DFT results

r²SCAN+U predicts that Ca7Mn8BTe8O48 (space group P1) (remark: the magnetic order is undecided) has a largest atomic moment of 3.29 μB, a magnetisation of 0.01 T and a lead of parallel spins over the best other order of -1 meV per magnetic atom. DFT-r2SCAN predicts that TaMn6Si6 (space group P6/mmm) has a largest atomic moment of 2.17 μB, a magnetisation of 0.00 T, a size of the spin polarisation at Fermi level of 0.00 % and a lead of parallel spins over the best other order of -10 meV per magnetic atom. r²SCAN+rVV10 predicts that spinel FeRh2S4 (remark: the magnetic order is undecided) has a largest atomic moment of 3.07 μB and a magnetisation of 0.00 T. In the lab, MnN (theta-MnN, tetragonally distorted NaCl type, I4/mmm) shows an ordered moment of 3.3 μB (for Mn, 300 K, neutron powder diffraction). DFT-r2SCAN predicts that MnN (space group C2) has a largest atomic moment of 3.43 μB, a magnetisation of 0.10 T, a size of the spin polarisation at Fermi level of 10 % and a lead of parallel spins over the best other order of -129 meV per magnetic atom. r²SCAN+rVV10 gives Au5RuSb5BrF36 (space group P-1) (remark: the magnetic order is undecided) a largest atomic moment of 1.53 μB, a magnetisation of 0.05 T and a lead of parallel spins over the best other order of 0.0 meV per magnetic atom. DFT-HSE06 gives Ca7PbCu8O16 (space group P4/mmm) a largest atomic moment of 0.65 μB and a magnetisation of 0.00 T. Experiment gives Fe (Im-3m) an ordered moment of 2.18 μB (for Fe, spin moment, 3d plus 4s, neutron diffraction) and a saturation magnetisation of 2.202 T. DFT-r2SCAN predicts that bcc Fe (space group Im-3m) has a largest atomic moment of 2.81 μB, a magnetisation of 2.62 T, a size of the spin polarisation at Fermi level of 66 % and a lead of parallel spins over the best other order of 365 meV per magnetic atom. DFT-r2SCAN gives Ti7V2Sn2C7N (space group P3m1) (remark: the magnetic order is undecided) a largest atomic moment of 0.37 μB, a magnetisation of 0.05 T, a size of the spin polarisation at Fermi level of 7 % and a lead of parallel spins over the best other order of 0.0 meV per magnetic atom.